formula  symmetry  system  measured  method  remark  result
EuPo  Fm3̄m  -  -  HSE12  -  net spin moment 3.50 Bohr magnetons per atom
Ca₃SrTe₂S₂  Cmmm  -0.75% (001) biaxial strain  -  r²SCAN  -  elastic strain energy 0.989 meV/atom; mean in-plane stress σ_∥ (positive = tensile) -0.732 GPa
CaS₂  C2/c  -  -  MACE-MPA-0 (machine-learned potential)  -  atomic volume 22.7 Å³/atom
AuSn2  Pnnm  -  AuSn2 (Pbca): formation enthalpy = -42.61 kJ/mol (solution calorimetry)  r²SCAN  -  formation energy from the elements -0.10 eV atom⁻¹
SnHfS₃Te  P3m1  -  -  r²SCAN+rVV10  -  calculated band-gap energy 0.00 eV
Ta6ZnGa2Al3  C2  -  -  r²SCAN  -  atomic volume 16.3 Å³/atom
SnCSi  Imm2  -1.2% biaxial strain in the (001) plane  -  PBEsol  -  calculated band-gap energy 0.00 eV
RuRbKO₂Cl₄  I4̄m2  -  -  r²SCAN  doubtful  orientationally averaged effective hole mass (harmonic average) 2.899 mₑ
Zn₂STe  R3m  -  -  Stillinger-Weber (force field)  without LO-TO splitting  highest optical phonon frequency at Γ 438 cm-1
Rb2LiGaF6  Fm-3m  -  Rb2LiGaF6 (R-3m): volume = 14.17 Å³/atom (diffraction)  PBEsol  -  atomic volume 13.6 Å³/atom
LiKO  F4̄3m  -  -  PBEsol  -  formation energy from the elements -1.10 eV atom⁻¹
SnCuNiCo  Pmmm  -  -  PBEsol  -  crystallographic density D_x 9.827 g/cm^3; average nearest-neighbour interatomic distance 2.574 Å; mean separation ⟨d⟩ between nickel and its 12 closest neighbors 2.620 Å; mean separation ⟨d⟩ between cobalt and its 12 closest neighbors 2.620 Å
hexagonal MoP  -  -  -  PBEsol  -  ab-plane electron-phonon resistivity at 300 K 11.42 μΩ cm; c-axis electron-phonon resistivity at 300 K 8.330 μΩ cm; λ 0.268; electron mean free path at 300 K 11.23 nm; min. optical phonon freq. at Γ (imag. as negative) 411.2 cm-1
ZrHf₄S₉Te  P3m1  uniaxial strain ε = +3% along [112̄0]  -  r²SCAN+D3(BJ)  -  calculated band-gap energy 0.00 eV
Ba₉Te₂Se  C2/m  -  -  PET-OMAD-S (machine-learned potential)  -  bulk elastic modulus 12 GPa
CdSe  R3m  -  CdSe (P63mc): band gap = 1.74 eV (300 K)  SCAN+rVV10  -  calculated band-gap energy 0.91 eV
La₃P₂O  Immm  -  -  PBEsol  -  formation energy from the elements -1.94 eV atom⁻¹
BeHg₃SeTe₃  Pmm2  -  -  r²SCAN  without LO-TO splitting  highest optical phonon frequency at Γ 437 cm-1
NiAs-type TiSe  -  -1% (112̄0) biaxial strain  -  HSE06  without LO-TO splitting  highest optical phonon frequency at Γ 289 cm-1
AgSc₃Mg₄  Im3̄m  -  -  PBEsol  doubtful: the cell and its end members may not have kept one structure  excess enthalpy over a mechanical mixture of Pm3̄m MgSc and Pm3̄m MgAg 54.76 meV/atom
LiY₂Sb₄  P4̄m2  -  -  optPBE-vdW  -  calculated band-gap energy 0.00 eV
Hg₃ZnCu₄La₂  C222  -  -  PBEsol  -  mean separation ⟨d⟩ between mercury and its 4 closest neighbors 2.684 Å
CuCa₂B  R3m  -  -  rSCAN  -  electronic density of states near the Fermi level (within about 0.2 eV) 0.639 states/eV per atom
AuK₂P  Cmcm  -  volume = 27.90 Å³/atom (diffraction)  LDA  -  atomic volume 25.7 Å³/atom